[GGA-PBEsol] Nb2Ni (Fmmm) (remark: without LO-TO splitting): ω_max(Γ) = 236 cm^-1
[r²SCAN] Hg2Se2SnTe2 (P2), under 6 GPa: lattice parameter along the a axis = 5.887 Å, lattice constant b = 5.737 Å, cell parameter along the c axis = 5.880 Å, calculated density = 7.801 g/cm³, mean NN distance = 2.615 Å, mean distance d_avg of the 4 nearest atoms from the Hg site = 2.689 Å
[r²SCAN] Ag2Al2Se3Te (C2): mean high-frequency relative permittivity = 6.493, long-wavelength refractive index n∞ averaged over polarisation directions = 2.548
[r²SCAN+rVV10] Bi2Ge2S5 (R3m): mean atomic volume = 23.9 Å^3/atom
[rev-vdW-DF2] AlAs2Ga3Sb2 (Pmm2), -0.8% (100) biaxial strain: E_strain = 1.127 meV atom⁻¹, mean in-plane normal stress in the tension-positive convention = -0.893 GPa
[GGA-PBEsol] CdRuTi3Zn (I4/mmm): mean atomic volume = 15.7 Å^3/atom
[GGA-PBEsol] GaSiTi4 (I422): E_f = -0.54 eV/atom
[HISS] Ir2O8TaV (Immm), -1% (001) biaxial strain: electronic DOS in a window of about ±0.4 eV centered on the Fermi energy = 0.095 states/eV per atom, largest on-site spin moment = 0.979 μB
[HSE] TaGa3 (Fmmm): electronic DOS in a window of about ±0.4 eV centered on the Fermi energy = 0.136 states/eV per atom, highest Γ-point phonon frequency of the simulation cell = 244.3 cm^-1
[PET-MAD-S 1.6 (machine-learned potential)] Na3AgCl3Br (Pm-3m): GH = 14.36 GPa, isotropic Young's modulus in the Voigt–Reuss–Hill (VRH) scheme = 37.47 GPa, stiffness matrix element C11 = 60.85 GPa, stiffness matrix element C12 = 17.47 GPa, stiffness matrix element C44 = 10.84 GPa, highest Γ-point phonon frequency of the simulation cell = 207.8 cm^-1
[LDA] half-Heusler TiPtGe (F-43m), at 3 GPa: mean atomic volume = 16.6 Å^3/atom
[AM05] Sc3Ni6ZnIn2 (Immm) (remark: doubtful: it includes the strain energy of another functional's geometry): E_f = -0.44 eV/atom
[DD-r²SCANH] β-O5V2 (P2_1/m), -1.2% (001) biaxial strain: calculated minimum direct band gap = 3.483 eV; vs observed: unstrained O5V2 (Pmmn): smallest direct gap 2.3 eV (powder, diffuse reflectance)
[PET-OMat-S (machine-learned potential)] Al4As4SZn (R3m), +0.8% (0001) biaxial strain: mean atomic volume = 23.2 Å^3/atom
[GGA-PBEsol] Nb3Mo3CuAl (R3): mean atomic volume = 15.6 Å^3/atom
[GGA-PBEsol] Al5CuNi2 (Pm): electronic DOS in a window of about ±0.2 eV centered on the Fermi energy = 0.362 states/eV per atom, GH = 52.82 GPa, isotropic Young's modulus in the Voigt–Reuss–Hill (VRH) scheme = 139.1 GPa, ν (Hill average) = 0.317, vL (polycrystal) = 6.303 km/s, polycrystalline transverse sound velocity = 3.265 km/s